Calculated properties

mBEEF run on SrTiNb2O8 [C2/m] finished: calculated bandgap = 3.32 eV
HSE run on Zr2N2Se [P63/mmc], -0.5% biaxial strain in the (0001) plane finished: a-axis lattice constant = 3.619 Å, c lattice constant = 13.25 Å, density ρ = 6.395 g/cm^3, mean NN distance = 2.287 Å, minimum first-shell coordination distance d_min of Zr = 2.133 Å, distance from Zr to its farthest first-shell neighbor = 2.172 Å; vs lab value: unstrained Zr2N2Se (P63/mmc): a = 3.64, c = 13.164 Å
GGA-PBEsol run on tetragonal BaCaIn₂Al₂Te₈ [P422] (remark: doubtful) finished: ε_∞ (isotropic average) = 9.569, long-wavelength refractive index n_∞ averaged over polarisation directions = 3.093
r²SCAN run on rhombohedral Mn₂GaB₆ [R3̄m], on the lattice of Al2GaB6 finished: minimum optical phonon frequency ω_min at the Γ point (imaginary modes negative) = 117.3 cm⁻¹
HSE run on Cd2GeSe4 [I-42m], +0.8% biaxial strain in the (001) plane finished: calculated lowest direct bandgap = 2.403 eV
HISS run on A15 Mo₃Si [Pm3̄n] finished: calculated bandgap = 0.00 eV; vs lab value: band gap 0 eV (a metal, no gap)
GGA-PBEsol run on Th3P4-type Hf₃N₄ (remark: doubtful) finished: static dielectric constant κ = 36.4; vs lab value: Hf3N4 (amorphous): static permittivity 30 (film, grown by atomic layer deposition)
MACE-MPA-0 (machine-learned potential) run on tetragonal AgIn₂BiS₂ [I4̄m2] finished: ΔE_f = -0.24 eV per atom
LDA+U run on monoclinic Ba₄CuAuO₄Cl₂ [C2/m] finished: V/N = 23.7 Å3/atom
HSE run on tetragonal SrCuPb [I4₁md] finished: minimum optical phonon frequency ω_min at the Γ point (imaginary modes negative) = 46.58 cm⁻¹
r²SCAN run on scheelite CaWO₄ (remark: without LO-TO splitting) finished: maximum zone-center phonon frequency (no LO-TO splitting) = 925 cm⁻¹; vs lab value: highest zone-centre phonon 912 cm⁻¹ (scheelite, single crystal, Raman, Ag mode)
HSE run on tetragonal RbSrAs [P4/nmm] finished: calculated lowest direct bandgap = 1.627 eV
DD-RSH-CAM run on triclinic Ge₄TeSeS₄ [P1] finished: calculated bandgap = 2.28 eV
r²SCAN run on tetragonal La₂Pd₂O₅ [P4₂/m], +3% shear strain between [001] and [110] finished: calculated bandgap = 1.47 eV
GGA-PBEsol run on tetragonal Ga₂At₃ [I4₁/amd] finished: V/N = 34.8 Å3/atom
BLYP+U run on monoclinic Sr₂RuZnO₆ [C2/m] finished: mean density of states in a window of roughly ±0.2 eV centred on E_F = 0.430 states/eV per atom, spin polarization around the Fermi energy = 93.76 %, largest single-site spin moment (m_max) = 1.250 Bohr magnetons
GGA-PBEsol run on TiMoInC [P-6m2] finished: bulk modulus = 167 GPa
r²SCAN run on tetragonal Co₆CuRuAl₄ [I4mm] (remark: doubtful: it relaxed to a cell whose proportions differ from the given one's by over 8%) finished: mean density of states in a window of roughly ±0.4 eV centred on E_F = 0.700 states/eV per atom, spin polarization around the Fermi energy = -49.59 %, arithmetic mean of the Voigt and Reuss shear moduli = 72.38 GPa, isotropic Young's modulus in the Voigt–Reuss–Hill (VRH) scheme = 188.2 GPa, highest Gamma-point phonon wavenumber of the calculated cell = 357.9 cm⁻¹, largest single-site spin moment (m_max) = 1.712 Bohr magnetons
GGA-PBEsol run on Sc6Sn2SiTe3 [C2/m], at 1.5 GPa finished: mean density of states in a window of roughly ±0.4 eV centred on E_F = 0.344 states/eV per atom
GGA-PBEsol run on Pd4AuSn [C2/m], +1.5% uniaxial strain along [001], other dimensions held (remark: without LO-TO splitting) finished: maximum zone-center phonon frequency (no LO-TO splitting) = 199 cm⁻¹
GGA-PBEsol run on monoclinic Mn₃Pd₂PtNi₆ [C2/m] finished: mean density of states in a window of roughly ±0.4 eV centred on E_F = 1.090 states/eV per atom, spin polarization around the Fermi energy = 13.00 %, arithmetic mean of the Voigt and Reuss shear moduli = 98.89 GPa, isotropic Young's modulus in the Voigt–Reuss–Hill (VRH) scheme = 254.7 GPa, highest Gamma-point phonon wavenumber of the calculated cell = 281.2 cm⁻¹, largest single-site spin moment (m_max) = 3.356 Bohr magnetons
r²SCAN run on rhombohedral CsZnCdBO₃Cl₂ [R3] finished: static dielectric constant κ = 5.1
HSE run on rhombohedral ordered Ga₀.₅Al₀.₅O [R3̄m], -1.2% uniaxial strain along [1-100] finished: V/N = 10.2 Å3/atom
r²SCAN run on rhombohedral In₂Al₅As₄P₃ [R3m] finished: minimum optical phonon frequency ω_min at the Γ point (imaginary modes negative) = 36.90 cm⁻¹